DFT results

formula; space group; case; method; remark; result; experimental value
Sr2CaO3; P-3m1; +1.2% biaxial strain in the (0001) plane; revPBE+D3; without LO-TO splitting; highest Γ-point phonon frequency 461 cm^-1; -
Mo1 Nb1 S3 Se1; P3m1; 6 GPa; DFT-LDA; -; average DOS within approximately ±0.2 eV of the Fermi level 0.419 states/eV per atom; -
NaLi2CuS2; P-6m2; -; r2SCAN meta-GGA; doubtful: it includes the strain energy of another functional's geometry; formation energy -0.87 eV/atom; -
Cu2 Ni1 Zn1; P4/mmm; (001) in-plane biaxial strain of -0.8%; DFT (PBEsol); -; mean atomic volume 11.4 Å³ per atom; unstrained Cu2 Ni1 Zn1 (P4/mmm): volume = 12.01 Å³/atom (diffraction)
InGa3P4; P3m1; on the lattice of InGa3As4; HSE03; -; calculated bandgap 1.01 eV; -
Co4 Mg1 Ni1 O8; F-43m; -; BLYP; doubtful: it includes the strain energy of another functional's geometry; formation energy -1.33 eV/atom; -
Mn1 Se2 Zn1; P3m1; (11-20) in-plane biaxial strain of -2.4%; DFT (PBE); -; max. atomic spin moment ms 4.225 Bohr magnetons; -
F3 Li1 Mn1; R-3; (11-20) in-plane biaxial strain of -1%; DFT (PBEsol); -; mean atomic volume 10.9 Å³ per atom; -
Cu1 F6 Ti1; P-1; -; DFT (PBEsol); -; mean atomic volume 13.2 Å³ per atom; -
Si2 Th3; P4/mbm; +2% biaxial strain in (100), no Poisson relaxation; r2SCAN meta-GGA; -; "average DOS within approximately ±0.2 eV of the Fermi level 0.848 states/eV per atom; strain-induced change in total energy 13.48 meV atom⁻¹; mean biaxial stress (tension positive) 3.947 GPa"; -
ordered In₀.₅Sc₀.₂₅Al₀.₂₅N; Cm; -; PET-MAD-S 1.6 (machine-learned potential); without LO-TO splitting; highest Γ-point phonon frequency 664 cm^-1; -
C3 Ta2 Zr1; P-3m1; +3.6% biaxial strain in (0001), no Poisson relaxation; AM05; -; average DOS within approximately ±0.4 eV of the Fermi level 0.297 states/eV per atom; -